HfAs2O6F2 in P-3m1, at the lattice parameters of HfP2O6F2 by HSE06+D3 (remark: doubtful: two programs disagree under rVV10) => calculated Eg (direct) 6.225 eV
GaPtNb in F-43m, ε = +2% along [001], all other strain components zero by DFT (PBEsol) => calculated Eg (direct) 0.400 eV
SnSr3O4 in Amm2 by GW (G₀W₀@PBE) => calculated Eg (direct) 3.168 eV
Mg2Hg3Zn3Se8 in P3m1 by optB88-vdW (remark: doubtful: the gap is so narrow that the bands may be crossed or inverted) => calculated Eg (direct) 0.015 eV
YWN3 in Ama2 by evGW0@PBEsol => calculated Eg (direct) 2.900 eV
SrBrI in P4/nmm by evGW0@r2SCAN => calculated Eg (direct) 6.124 eV; vs experiment: SrBrI (Pnma): optical gap = 5.7 eV (78 K)
double perovskite cesium sodium yttrium chloride by GW (G₀W₀@r2SCAN) => calculated Eg (direct) 8.202 eV
NaZnAs in P63/mmc by HSEsol => calculated Eg (direct) 1.239 eV